Crystal, Space group, Case, observed, Functional, Remark, Result
SbScSe2Te, R3m, "S substituting for Te, 1 in 7", -, DFT-LDA, -, theoretical largest eigenvalue gap in the neighborhood of the Fermi level 0.528 eV; theoretical E_LUMO − E_HOMO 0.528 eV
PbSi₅C₆, #156, "B_{Si} (site 3 of 5), 1 in 15", -, B3LYP, "doubtful: the moment doesn't fit the electron count, so bands are partly filled on this k-mesh", theoretical largest eigenvalue gap in the neighborhood of the Fermi level 0.746 eV; theoretical E_LUMO − E_HOMO 0.000 eV; total spin moment m_s of the cell 0.556 μB; maximum atom-resolved spin moment 0.106 μB
YNbO₄, #13, -, YNbO4 (C2/c): band gap 4.4 eV (transmittance), r2SCAN meta-GGA, -, theoretical largest eigenvalue gap in the neighborhood of the Fermi level 3.862 eV; theoretical E_LUMO − E_HOMO 3.862 eV
GeC₇, #215, "Liᵢ⁰, 32-atom cell", -, mBJ, -, theoretical largest eigenvalue gap in the neighborhood of the Fermi level 2.812 eV; theoretical E_LUMO − E_HOMO 0.000 eV
Lu2Si2O7, C2/m, -, "optical gap 7.15 eV (10 K, exciton peak in synchrotron VUV luminescence excitation)", HSE06@PBE, -, theoretical largest eigenvalue gap in the neighborhood of the Fermi level 6.622 eV; theoretical E_LUMO − E_HOMO 6.622 eV
GeSi₂N₄, #74, "C_{N} (next to 1 Ge and 3 Si), 1 in 16", -, HSE06 hybrid DFT, -, theoretical largest eigenvalue gap in the neighborhood of the Fermi level 1.515 eV; theoretical E_LUMO − E_HOMO 0.000 eV; total spin moment m_s of the cell 1 μB; maximum atom-resolved spin moment 0.321 μB
SrSnS3, Pnma, -, -, GGA-PBEsol, -, theoretical largest eigenvalue gap in the neighborhood of the Fermi level 0.667 eV; theoretical E_LUMO − E_HOMO 0.667 eV
Sb₂O₅, #63, -, Sb2O5 (phase not stated): band gap 3.0 eV (anodic passive film on the metal), HSE06@PBE, -, theoretical largest eigenvalue gap in the neighborhood of the Fermi level 1.825 eV; theoretical E_LUMO − E_HOMO 1.825 eV